Experimentally, CaS (Fm-3m) has a = 5.69 Å (cubic).
Task: estimate the r2SCANh result for rock-salt calcium sulfide [Fm-3m, no. 225].
Answer: unit cell dimension a 5.696 angstrom

Task: estimate the revPBE+D3 result for tetragonal C12A7 (Ca12Al14O33) [I-4, no. 82].
Answer: unit cell dimension a 12.037 angstrom and unit-cell parameter c 11.948 angstrom

In the lab, EuMg2Sb2 (P-3m1) shows a = 4.686, c = 7.723 Å (trigonal CaAl2Si2-type, 300 K, powder XRD).
Q: What does BLYP give for trigonal EuMg2Sb2 [P-3m1, no. 164]?
A: The unit cell dimension a is 4.782 angstrom and the unit-cell parameter c is 7.880 angstrom.

As measured, Li2Se (Fm-3m) has a = 6.017 Å (antifluorite).
Task: estimate the vdW-DF3-opt2 result for antifluorite lithium selenide.
Answer: unit cell dimension a 5.962 angstrom

Experimentally, Cu3NbSe4 (P-43m) has a = 5.638 Å (X-ray diffraction).
Task: estimate the LDA result for sulvanite-type copper niobium selenide.
Answer: unit cell dimension a 5.511 angstrom

As measured, BaTm2ZnO5 (Pnma) has a = 12.255, b = 5.678, c = 7.019 Å (diffraction, on the paper's own axes).
Q: What does revPBE+D3 give for orthorhombic BaTm2ZnO5 [Pnma, no. 62]?
A: The unit cell dimension a is 12.197 angstrom, the lattice parameter b is 5.656 angstrom and the unit-cell parameter c is 6.990 angstrom.

As measured, TiCo (Pm-3m) has a = 2.991 Å (bcc, X-ray diffraction).
Task: estimate the BLYP result for B2 TiCo.
Answer: unit cell dimension a 3.018 angstrom

Experimentally, GdIn3 (Pm-3m) has a = 4.61 Å (AuCu3 type, X-ray diffraction).
Task: estimate the HSE result for cubic GdIn3 [Pm-3m, no. 221].
Answer: unit cell dimension a 4.647 angstrom

Measurements on TlGaSe2 (C2/c) find a = 10.772, b = 10.771, c = 15.636 Å (monoclinic layered, literature crystal structure, on the paper's own axes).
Task: estimate the AM05 result for monoclinic thallium gallium diselenide (remark: it relaxed far from the starting structure).
Answer: unit cell dimension a 10.852 angstrom, lattice parameter b 10.830 angstrom, unit-cell parameter c 15.776 angstrom and ∠(a, c) 99.43 deg

Measurements on USi2 (I41/amd) find a = 3.922, c = 14.154 Å (diffraction).
Q: What does revPBE+D3 give for USi2 [I41/amd]?
A: The unit cell dimension a is 3.831 angstrom and the unit-cell parameter c is 13.939 angstrom.

Experiment gives BaCrO4 (Pnma) a = 9.117, b = 5.526, c = 7.335 Å (powder X-ray diffraction at ambient conditions, on the paper's own axes).
Q: What does r2SCAN+D4 give for orthorhombic barium chromate (BaCrO4) [Pnma, no. 62]?
A: The unit cell dimension a is 9.074 angstrom, the lattice parameter b is 5.505 angstrom and the unit-cell parameter c is 7.304 angstrom.

Experiment gives CoAl (Pm-3m) a = 2.86 Å.
Task: estimate the MS2 result for B2 cobalt aluminide [Pm-3m, no. 221].
Answer: unit cell dimension a 2.837 angstrom